First-principles data

At the PBE+D3(BJ) level, a 2D sheet of SnPtS2Se2 in Pm, monoclinic (2-layer) shows a mean distance to the nearest neighbour of 2.478 Å, a height between the outermost atoms of 8.323 Å and a mean spacing of the layers of 5.397 Å.

At the GGA-PBE level, TaSnS2Se2 in Pm, monoclinic shows a theoretical band gap of 0.00 eV.

Experimentally, MnSi (P213) has a saturation moment per atom of 0.2 μB (B20, spontaneous moment per Mn; helimagnetic in zero field). According to LDA, B20 MnSi in P213 has a net moment of 0.50 μB/atom.

According to PBE+D3(BJ), a (010)-oriented Al2GeSiO7 surface in Cm, monoclinic (film thickness 7.9 Å) has a theoretical band gap of 2.91 eV.

According to GGA-PBE, a neutral Se antisite on the Ge site (Se_Ge) (next to 2 S and 1 Se) in a sheet of ordered GeS0.5Se0.5 (cell size N_atoms = 32) (remark: doubtful) has an ionization energy of 4.25 eV.

At the GGA-PBE level, the (001) surface of MnP-type PdSi in Pnma (6.1 Å film) shows a work function of 4.48 eV.

At the GGA-PBEsol level, a neutral Ni antisite on the Ge site (Ni_Ge) in ordered Ni3Ge0.5Si0.5 in P4/mmm, tetragonal (cell size N_atoms = 32) shows a mean outward shift of the defect site's first shell of neighbours of -0.011 Å and a largest shift of a host atom of 0.024 Å.

According to PBE+D3(BJ), a 2D sheet of ScSbSeTe2 in R3m, rhombohedral (2-layer) has a cleavage energy of 0.75 J/m2.

At the PBE+D3 level, a sheet of In6Te2Se3S in Cm (1 layer) (remark: doubtful) shows an ionization energy of 5.56 eV.

At the r2SCAN+D3(BJ) level, a sheet of La2GeBr2 in R-3m (2 layers) shows an electron affinity of 4.23 eV.

According to MACE-MPA-0+D3(BJ) (machine-learned potential), a neutral Hf vacancy defect (Vac_Hf) in Hf2ZrSe6 in C2/m, monoclinic (relative to the pure elements, supercell of 27 atoms) (remark: doubtful: the cell, or its vacuum, may be too small for this result) has a defect formation energy of 6.64 eV.

At the GGA-PBEsol level, a (0001)-oriented Ru3Ga surface in P6_3/mmc, hexagonal (film thickness 10.8 Å) shows a theoretical band gap of 0.00 eV.

At the GGA-PBE level, substitutional Y on the Ca site (Y_Ca) in alpha-CaF2 (1 out of 8) shows a lattice constant a of 5.540 Å, a mean distance from the doped site to its 8 nearest neighbours of 2.358 Å and a change in volume per atom of 1.669 %.

According to PET-OMat-S (machine-learned potential), a neutral Ga vacancy defect (Vac_Ga) (site 3 of 3) in ScGa3O6 in R3, rhombohedral (relative to the pure elements, supercell of 40 atoms) has a defect formation energy of 9.00 eV.

At the GGA-PBE level, a neutral As antisite on the B site (As_B) (next to 6 B) in B6As in R-3m, rhombohedral (28-site supercell, μ_As at the As-rich limit) shows a defect formation energy of 4.64 eV.

When ZrCl4 (P2/c) is measured, the formation enthalpy is -980.5 kJ/mol (single crystal, 298 K). At the r2SCAN+rVV10 level, ZrCl4 in P2/c, monoclinic (remark: doubtful: it includes the strain energy of another functional's geometry) shows an energy of formation of -2.15 eV/atom.

At the HSE06@PBE level, a (11-20)-oriented TlYS2 surface in R-3m, rhombohedral (film thickness 5.9 Å) shows an ionization energy of 4.72 eV.

At the GGA-PBEsol level, a (100)-oriented ordered Ge0.5Si0.5O2 surface in Pmn2_1, orthorhombic (film thickness 5.6 Å) shows an electron affinity of 5.28 eV.

At the GGA-PBE level, BaFeCoAs2 in I-4m2 shows a lattice constant a of 3.922 Å and a lattice constant c of 12.90 Å.

At the PBE+D3(BJ) level, Ga substituting for Si (site 1 of 2) in GeSi5N8 in I-4 (1 in 10) shows a net spin moment of the cell of 0.985 μB and a largest spin moment on one atom of 0.110 μB.

According to GGA-PBEsol, a (001)-oriented EuTe surface in Fm-3m, cubic (film thickness 12.7 Å) has a mean distance to the nearest neighbour of 3.153 Å, a distance between the film's outermost nuclei of 9.773 Å and a shortest distance between two atoms of 3.116 Å.

Experimentally, ScS (Fm-3m) has a volume of 17.23 Å³/atom (diffraction). According to CHGNet 0.3.0 (machine-learned potential), rock-salt ScS in Fm-3m has a volume of 17.8 Å³/atom.

According to HSE06@PBE, the (11-20) surface of AlBN2 in R3m (8.6 Å film) has a theoretical band gap of 3.82 eV.

At the vdW-DF-C09 level, Sr2TiTaO6 in P4/mmm shows a density of states within about 0.4 eV of the Fermi level of 0.198 states/eV per atom.

At the GGA-PBEsol level, a (001)-oriented orthorhombic SrHfO3 surface in Pnma, orthorhombic (film thickness 8.6 Å) shows a surface energy of 1.37 J/m2.

Measurements on the (001) surface of Fe (Im-3m) find a work function of 4.68 eV (bcc, single crystal, (001) face). According to GGA-PBE, the (001) surface of bcc Fe in Im-3m (12.7 Å film) has a work function of 3.88 eV.

At the RPBE level, a sheet of Ti2Cl3Br3 (remark: doubtful) shows a work function of 4.97 eV.

According to GGA-PBEsol, CaZnF4 in Cmmm, orthorhombic has an energy of formation of -3.08 eV/atom.

As measured, GaAs (F-43m) has a bulk modulus of 74.8 GPa (single crystal, 300 K, from single-crystal elastic constants). According to GGA-PBEsol, ZB GaAs has a bulk modulus of 70 GPa.

At the GGA-PBE level, the (0001) surface of RuCo2 in P-3m1 (6.2 Å film) shows a work function of 4.96 eV.

According to GGA-PBE, substitutional Nb on the Ti site (Nb_Ti) in Ta3TiC4 in Pm-3m, cubic (1 out of 4) (remark: doubtful) has a density of states within about 0.4 eV of the Fermi level of 0.339 states/eV per atom.

According to GGA-PBEsol, Ga substituting for Zn in Mg2ZnO3 in P-3m1 (1 in 4) has a lattice constant a of 3.015 Å, a lattice constant c of 7.370 Å, a mean distance from the doped site to its 6 nearest neighbours of 2.144 Å and a change in volume per atom of 2.136 %.